r2SCAN+D3(BJ) run on C10H8Br2Cl2As2Pt in P-1 finished: CBM effective mass = 0.79 m₀
GFN1-xTB (tight binding) run on B4As3P in P-43m finished: incompressibility = 156 GPa
PET-OMat-S (machine-learned potential) run on IrNi5 in Cmmm, No. 65 finished: min. optical phonon freq. at Γ (imag. as negative) = 144.2 cm⁻¹
PBEsol run on diantimony tritelluride (Sb2Te3) in R-3c, No. 167, uniaxially strained by +1% along [1-100] finished: cell volume per atom = 34.6 Å3/atom; vs observed: unstrained Sb2Te3 (R-3m): volume 31.97 Å³/atom (302 K, diffraction)
HSE06 run on CaTiP2O8 in C2/m, +3.6% biaxial strain in the (100) plane, other dimensions held finished: theoretical energy gap = 3.94 eV
PBEsol run on Pd5NiGe4 in Pm, No. 6, uniaxially strained by -0.75% along [100] finished: density of states N(E) averaged over approximately EF ± 0.2 eV = 0.205 states/eV per atom, strain energy = 0.225 meV atom⁻¹, uniaxial stress σ (positive in tension) = -0.504 GPa
HISS run on Y4PdGa3 in Imm2, No. 44 finished: density of states N(E) averaged over approximately EF ± 0.2 eV = 0.459 states/eV per atom
DD-r2SCANH run on I2Br in C2, No. 5 (remark: doubtful: differences from other cells or methods may come from unequal k-meshes, smearings or other settings) finished: theoretical smallest direct gap = 2.504 eV
PBEsol run on Ni2PdCuSn4 in P-3m1 finished: elastic tensor component C33 = 177.4 GPa, elastic tensor component C44 = 74.76 GPa, ν (Hill average) = 0.326, longitudinal wave velocity of the polycrystalline aggregate = 4.507 km/s, transverse sound velocity vt of the polycrystalline aggregate = 2.291 km/s, θD from elastic constants = 292.6 K
DD-r2SCANH run on LaSH in P-6m2 finished: theoretical smallest direct gap = 3.705 eV
PBEsol run on MnPd2PtNi4 in P4/mmm, No. 123 (remark: doubtful) finished: magnetocrystalline anisotropy energy (MAE, easy axis positive) = -0.162 meV atom⁻¹, MAE density (easy axis if positive) = -2.090 MJ/m³
r2SCAN run on Ca4Bi2O in I4/mmm, No. 139, [001], [100] shear strain component = +1.2% finished: CBM effective mass = 0.24 m₀
SevenNet-l3i5 (machine-learned potential) run on SrCdS2O8 in R-3, No. 148, at the lattice parameters of SrMgS2O8 finished: isotropic shear modulus μ (Hill approximation) = 29.70 GPa, polycrystalline Young's modulus (Hill) = 79.05 GPa, elastic tensor component C11 = 132.4 GPa, elastic tensor component C12 = 69.29 GPa, elastic tensor component C13 = 58.96 GPa, elastic tensor component C33 = 85.96 GPa
r2SCAN run on In4Al2Sb3As3 in P-4m2, No. 115, ε_biax = -2.4% in the (001) plane (remark: doubtful) finished: extinction coefficient at 589 nm = 0.658
rVV10 run on C4H10Se in P1, +1.5% biaxial strain in the (010) plane finished: theoretical energy gap = 3.33 eV
SevenNet-0 (machine-learned potential) run on Mg2HgBeTe4 in P3m1, No. 156 finished: isotropic shear modulus μ (Hill approximation) = 13.02 GPa, polycrystalline Young's modulus (Hill) = 35.32 GPa, elastic tensor component C11 = 57.90 GPa, elastic tensor component C12 = 33.31 GPa, elastic tensor component C13 = 28.78 GPa, elastic tensor component C33 = 74.06 GPa
r2SCAN run on Li4NpO5 in I4/m, No. 87 finished: magnetic moment per atom = 0.10 μB/atom
PBEsol+DMFT run on MnPd5 in Amm2, +1.5% uniaxial strain along [100] finished: max. long-lived d moment (PM state) = 4.146 μB, largest instantaneous d-shell magnetic moment = 4.218 μB
PBEsol run on HfTiN2H2 in P4mm, No. 99 finished: min. optical phonon freq. at Γ (imag. as negative) = -339.4 cm⁻¹
r2SCAN+D3(BJ) run on AsF4 in P1 finished: cell parameter a = 4.704 Å, cell parameter along the b axis = 4.734 Å, cell length c = 6.739 Å, theoretical density = 3.682 g/cm^3, mean nearest-neighbour (NN) spacing = 1.740 Å, shortest As nearest-neighbour distance = 1.713 Å
vdW-DF-cx run on stannite Cu2CdSnS4 in I-42m, -0.5% uniaxial strain along [100] finished: cell volume per atom = 21.4 Å3/atom
optB88-vdW run on Nb3InO9 in P6mm, No. 183, at the lattice parameters of W3InO9 finished: theoretical energy gap = 0.00 eV
PET-MAD-S 1.6 (machine-learned potential) run on TaWCN in P3m1, No. 156 (remark: doubtful: it relaxed to a cell whose proportions differ from the given one's by over 8%) finished: incompressibility = 318 GPa
r2SCAN run on FeCo3Ni in Pmm2 (remark: not the ground state) finished: density of states N(E) averaged over approximately EF ± 0.4 eV = 1.043 states/eV per atom, spin polarization near EF = 2.67 %, maximum local spin moment = 2.771 μB
r2SCAN run on KTaO3 in Pm-3m, +1% biaxial strain in the (110) plane finished: cell volume per atom = 12.9 Å3/atom; vs observed: unstrained KTaO3 (Pm-3m): volume 12.69 Å³/atom (298 K, diffraction)
HSE06 run on CaTiF6 in Fm-3m, +2% biaxial strain in the (001) plane finished: cell volume per atom = 18.3 Å3/atom; vs observed: unstrained CaTiF6 (R-3m): volume 16.99 Å³/atom (diffraction)
rev-vdW-DF2 run on VMo4S4Se6 in P3m1, No. 156, at the lattice parameters of VSn4S4Se6 finished: magnetic moment per atom = 0.33 μB/atom
WC run on Ba4PbSeI2 in P2/m, No. 10 finished: formation energy from the elements = -1.50 eV/atom
r2SCAN+rVV10+SOC run on Hg3Zn5S6Te2 in P3m1 finished: formation energy from the elements = -0.58 eV/atom
r2SCAN+rVV10 run on Ca2Ir4ZnSi3 in P-4m2, No. 115 finished: density of states N(E) averaged over approximately EF ± 0.2 eV = 0.300 states/eV per atom
PBEsol run on MnCo4Ga3 in Pmmm, No. 47, ε_biax = +0.8% in the (100) plane finished: cell parameter a = 2.850 Å, cell parameter along the b axis = 4.033 Å, cell length c = 8.066 Å, theoretical density = 8.954 g/cm^3, mean nearest-neighbour (NN) spacing = 2.452 Å, shortest Mn nearest-neighbour distance = 2.465 Å
r2SCAN run on Ag2CaSnO4 in P2/m, No. 10 finished: theoretical density = 6.613 g/cm^3, mean nearest-neighbour (NN) spacing = 2.205 Å, cell parameter a = 5.872 Å, cell parameter along the b axis = 3.245 Å, cell length c = 6.418 Å, lattice parameter β (conventional cell) = 115.8 degrees